Calculated properties

Compound & Space group & System & Theory & Remark & Highest phonon wavenumber at q = 0 (without LO–TO splitting) [cm-1] & measured \\
\hline
RhPd5 & P4/mmm, tetragonal & (100) in-plane biaxial strain of -3%, no out-of-plane cell relaxation & DFT (PBEsol) & without LO-TO splitting & 269 & - \\
Co8SnGe & C2/m, monoclinic & - & r2SCAN meta-GGA & without LO-TO splitting & 318 & - \\
GaAlP2 & P-4m2, tetragonal & - & DFT (PBEsol) & without LO-TO splitting & 434 & - \\
Zn2SiO4-III & Pnma & -0.5% biaxial strain in the (010) plane & DFT (PBEsol) & without LO-TO splitting & 999 & - \\
A15 Ta3Au & - & - & MACE-MPA-0 (machine-learned potential) & without LO-TO splitting & 88 & - \\
HfZr2SnO8 & P-42m, tetragonal & - & MACE-MPA-0 (machine-learned potential) & without LO-TO splitting & 713 & - \\
Hf3Au2 & I4/mmm, tetragonal & - & PET-OMAD-S (machine-learned potential) & without LO-TO splitting & 142 & - \\
CaAuAs & P-6m2, hexagonal & uniaxially strained by +4.5% along [1-100], zero transverse strain & r2SCAN meta-GGA & without LO-TO splitting & 158 & - \\
Cu3Au2Sn & C2/m & -2% biaxial strain in the (010) plane & DFT (PBEsol) & without LO-TO splitting & 193 & - \\
Pd2Ga3 & P-3m1, trigonal & - & HSE06 hybrid DFT & without LO-TO splitting & 214 & - \\
ZnRhF6 & R-3, rhombohedral & - & DFT (PBEsol) & without LO-TO splitting & 598 & - \\
Cs2NbOCl5 & I4mm & - & r2SCAN meta-GGA & without LO-TO splitting & 929 & - \\
GaB2NP2 & P3m1, trigonal & - & r2SCAN meta-GGA & without LO-TO splitting & 907 & - \\
ScMoSnN & P63mc, hexagonal & - & MACE-MPA-0 (machine-learned potential) & without LO-TO splitting & 404 & - \\
LaAuGa2 & R-3m & +1.5% biaxial strain in the (0001) plane & DFT (PBEsol) & without LO-TO splitting & 171 & - \\
B3N2P & Imm2, orthorhombic & ε_biax = +1.2% in the (100) plane & GFN1-xTB (tight binding) & without LO-TO splitting & 951 & - \\
molybdenum monophosphide & P-6m2, hexagonal & +4.5% [0001]/[11-20] shear strain & HSE12s & without LO-TO splitting & 468 & unstrained MoP (P-6m2): highest zone-centre phonon 409 cm⁻¹ (single crystal, Raman at room temperature) \\
Ge6SSeTe4 & P3m1 & -3% biaxial strain in the (0001) plane & rVV10 & without LO-TO splitting & 234 & - \\
LaMnSbO6 & P312, trigonal & ε_biax = -3% in the (10-10) plane & HSE06 hybrid DFT & without LO-TO splitting & 732 & - \\
Zr4GeSi & I422, tetragonal & (100) in-plane biaxial strain of -4.5%, no out-of-plane cell relaxation & MACE-MPA-0 (machine-learned potential) & without LO-TO splitting & 300 & - \\
CaZn2WAs4 & I-42m, tetragonal & - & r2SCAN meta-GGA & without LO-TO splitting & 270 & - \\
HgCd3Te4 & Amm2, orthorhombic & using the HgZn3Te4 cell parameters & DFT (PBEsol) & without LO-TO splitting & 202 & - \\
BeZn4S5 & I-4m2, tetragonal & ε_biax = +2.4% in the (001) plane & HSE06 hybrid DFT & without LO-TO splitting & 545 & - \\
CaMg2CdO4 & Cmmm, orthorhombic & ε_biax = -3% in the (001) plane & r2SCAN meta-GGA & without LO-TO splitting & 621 & - \\